Computed values

Crystal	Symmetry	System	Theory	Remark	Result	expt.
Y<sub>2</sub>ScAu<sub>2</sub>	#127	-	PET-OMAD-S (machine-learned potential)	-	isotropic shear modulus μ (Hill approximation) 14.64 GPa; E<sub>VRH</sub> 41.38 GPa; elastic tensor component C<sub>11</sub> 88.01 GPa; elastic tensor component C<sub>12</sub> 83.22 GPa; elastic tensor component C<sub>13</sub> 69.61 GPa; elastic tensor component C<sub>33</sub> 96.46 GPa	-
CdCl<sub>2</sub>	#166	freestanding sheet, 3 layers	vdW-DF-cx	-	VBM depth below vacuum 8.0 eV	-
MgCd<sub>2</sub>HgS<sub>4</sub>	#121	Cu at the Mg position (Cu<sub>Mg</sub>), 1 in 4	r2SCAN+D3(BJ)-ATM	-	substitution energy 3.4 eV	-
LiAg3Ru2O6	C2/m	(010) surface, 4.4 Å film	HSE12	-	computed energy band gap 0.8 eV	bulk LiAg3Ru2O6 (C2/m): band gap = 0.1 eV (powder, optical conductivity)
BaIrRhO<sub>6</sub>	#149	neutral O self-interstitial (O<sub>i</sub>), 27-atom cell, from the pure elements	DFT (r2SCAN)	-	formation enthalpy 0.9 eV	-
BaMgBiH	#156	-	HISS	-	computed energy band gap 2.3 eV	-
Ca<sub>8</sub>PdAu<sub>5</sub>Zn<sub>2</sub>	#42	-	DFT (r2SCAN)	-	formation energy per atom -0.7 eV atom⁻¹	-
LaRhPdSi<sub>2</sub>	#119	neutral Pd vacancy defect (v<sub>Pd</sub>), 25-atom cell, from the pure elements	hybrid DFT (HSE06)	doubtful: it includes the strain energy of another functional's geometry	formation enthalpy 2.4 eV	-
Pd<sub>2</sub>AgSn<sub>2</sub>	#164	(10-10) surface, 7.8 Å film	MS-B86bl	-	DOS near E<sub>F</sub> (about ±0.2 eV) 0.376 states/eV per atom	-
Au<sub>5</sub>Sn	#155	Pt at the Sn position (Pt<sub>Sn</sub>), 25% Pt	DFT (r2SCAN)	doubtful	DOS near E<sub>F</sub> (about ±0.4 eV) 0.348 states/eV per atom	-
Li<sub>2</sub>FeCoO<sub>4</sub>	#44	-	N12	-	net magnetization 0.1 μB per atom	-
Hf<sub>2</sub>Si	#140	Ba at the Hf position (Ba<sub>Hf</sub>), 1 in 16	BLYP	-	DOS near E<sub>F</sub> (about ±0.4 eV) 0.599 states/eV per atom	-
PtNi<sub>5</sub>	#164	(10-10) surface, 4.4 Å film	DFT (r2SCAN)	-	work function Φ 4.7 eV	-
Cd2Zn4SeTe5	P3m1	neutral Cd interstitial, 36-atom cell, from the pure elements	PET-OMat-S (machine-learned potential)	-	formation enthalpy 1.8 eV	-
Be<sub>12</sub>Pd	#139	neutral Be vacancy defect (v<sub>Be</sub>) (site 2 of 3), 52-atom cell, Be-rich	DFT (r2SCAN)	-	formation enthalpy 0.4 eV	-
YNiSn	#157	In at the Sn position (In<sub>Sn</sub>), 1 in 9	r2SCAN+rVV10+SOC	doubtful: it includes the strain energy of another functional's geometry	substitution energy 0.4 eV	-
Mg<sub>2</sub>RhSi	#194	neutral Mg vacancy defect (v<sub>Mg</sub>), 32-atom cell, from the pure elements	r2SCAN+D3(BJ)-ATM	-	formation enthalpy 1.1 eV	-
HfTiAsP	P-3m1	(11-20) surface, 7.2 Å film	hybrid DFT (HSE06)	-	work function Φ 4.2 eV	-
Zr<sub>6</sub>InAl	#200	Ge at the Al position (Ge<sub>Al</sub>), 1 in 4	DFT (r2SCAN)	-	substitution energy -0.4 eV	-
Ag<sub>3</sub>VTe<sub>4</sub>	#31	Mo at the vanadium position (Mo<sub>V</sub>), 1 in 4	r2SCAN+D3(BJ)-ATM	-	computed energy of the lowest unoccupied state relative to the highest occupied state 0.000 eV	-
Mg<sub>3</sub>Pt<sub>12</sub>Ag	#123	In at the Mg position (In<sub>Mg</sub>) (site 1 of 2), 1 in 6	DFT (r2SCAN)	-	substitution energy 0.8 eV	-
Ba<sub>2</sub>Ag<sub>5</sub>BiS<sub>6</sub>	#12	-	WC	-	computed largest energy gap near the Fermi level 1.114 eV; computed energy of the lowest unoccupied state relative to the highest occupied state 1.114 eV	-
YCu<sub>4</sub>Ga	#65	In at the Ga position (In<sub>Ga</sub>), 1 in 6	DFT (r2SCAN)	-	substitution energy 0.7 eV	-
Ag<sub>2</sub>CuSbSe<sub>4</sub>	#121	(100) surface, 14.3 Å film	BEEF-vdW	doubtful: it includes the strain energy of another functional's geometry	E<sub>surf</sub> 0.4 J m-2	-